Calculated properties

ziesite (copper pyrovanadate) by HSE06 (remark: not the ground state) → calculated VBM–CBM gap 3.10 eV [experiment: band gap 2.22 eV (powder, diffuse reflectance)]
Cu2HgPbS3Se (space group Cm) by HSE12s → calculated VBM–CBM gap 0.00 eV
niobium (111) (space group No. 227), 6.6-Å-thick slab by HSE06 → calculated VBM–CBM gap 0.00 eV [experiment: bulk Nb (phase not stated): band gap 0 eV (a metal, no gap)]
Mg$_{2}$Pd$_{3}$Zn$_{4}$ (space group No. 12) by r2SCAN → calculated VBM–CBM gap 0.00 eV
Li3AlGa2O6 (space group Cm), (010) surface, 4.6 Å film by HSE06 → calculated VBM–CBM gap 3.95 eV
Be$_{2}$GeP$_{4}$Si (space group No. 82) by HSE06 → calculated VBM–CBM gap 1.58 eV
BiNY$_{2}$ (100) (space group No. 129), 9.0-Å-thick slab by r2SCAN → calculated VBM–CBM gap 0.50 eV
IKO$_{3}$ (100) (space group No. 11), 8.3-Å-thick slab by SCAN → calculated VBM–CBM gap 3.82 eV [experiment: bulk IKO3 (P1): optical gap 4.02 eV (single crystal, 298 K, optical absorption edge)]
GeIn$_{4}$S$_{3}$ (100) (space group No. 59), 13.9-Å-thick slab by PBEsol → calculated VBM–CBM gap 0.00 eV
Ag$_{3}$In$_{3}$Mg, film with its surfaces parallel to the (0001) planes, thickness: approx. 11 Å, indexing: ordered cell by PBEsol → calculated VBM–CBM gap 0.00 eV
AsCoNb$_{4}$ (101) (space group No. 124), 3.9-Å-thick slab by PBEsol+DMFT → calculated VBM–CBM gap 0.00 eV
Cs$_{2}$PdS$_{2}$ (space group No. 71) by HSE06 → calculated VBM–CBM gap 2.23 eV
MnNiSn (110) (space group No. 216), 8.2-Å-thick slab by HSE06 → calculated VBM–CBM gap 0.00 eV
Ti2FeIr (space group P4/mmm), (110) surface, 6.3 Å film by PBEsol → calculated VBM–CBM gap 0.00 eV
NNiSiY (100) (space group No. 129), 5.4-Å-thick slab by HSE06 → calculated VBM–CBM gap 0.00 eV
In$_{5}$N$_{2}$P$_{2}$Sb (100) (space group No. 119), 7.8-Å-thick slab by LDA → calculated VBM–CBM gap 0.00 eV
Ca2B2SiO7 (space group P-421m) by HSE06 → calculated VBM–CBM gap 7.68 eV
Ni$_{5}$V, film with its surfaces parallel to the (110) planes, approx. thickness: 9 Å, orientation: {311} (parent cubic basis), substitution: Cu for outermost Ni by HSE06 → calculated VBM–CBM gap 0.00 eV
AsP$_{3}$Si$_{4}$Ta$_{2}$V$_{2}$ (space group No. 107) by r2SCAN → calculated VBM–CBM gap 0.00 eV
Ge$_{2}$Se$_{2}$SnTe (space group No. 36) by HSE06 → calculated VBM–CBM gap 1.00 eV
Se$_{2}$TeZn$_{3}$ (space group No. 24) by HSE06 → calculated VBM–CBM gap 1.50 eV
Pd$_{2}$Ta (001) (space group No. 139), 8.4-Å-thick slab by HSE06 → calculated VBM–CBM gap 0.00 eV
Ga$_{4}$MgSe$_{6}$Te$_{2}$Zn (space group No. 5) by HSE06 → calculated VBM–CBM gap 1.86 eV
Zr3TiNi4Ge4 (space group P-43m) by PBE0 → calculated VBM–CBM gap 1.45 eV
lithium hexafluoroantimonate (space group No. 148) by HSE06 → calculated VBM–CBM gap 7.66 eV
Co$_{2}$Ni$_{3}$Pt (space group No. 6) by HSE06 → calculated VBM–CBM gap 0.00 eV
In3GaSe4 (space group Cm), sheet, 2 layers by HSE06+D3(BJ) → calculated VBM–CBM gap 1.87 eV
Mg2CdZnO4 (space group I-42m), (100) surface, 9.4 Å film by HSE06 → calculated VBM–CBM gap 0.94 eV
rock-salt tin arsenide (110) (space group No. 225), 4.0-Å-thick slab by PBEsol → calculated VBM–CBM gap 0.00 eV
O$_{8}$PbSn$_{5}$ (space group No. 2) by M06-HF → calculated VBM–CBM gap 7.46 eV
RuPt5 (space group P4/mmm) by PBEsol → calculated VBM–CBM gap 0.00 eV
AuZnGe (space group F-43m), (110) surface, 6.4 Å film by optPBE-vdW → calculated VBM–CBM gap 0.00 eV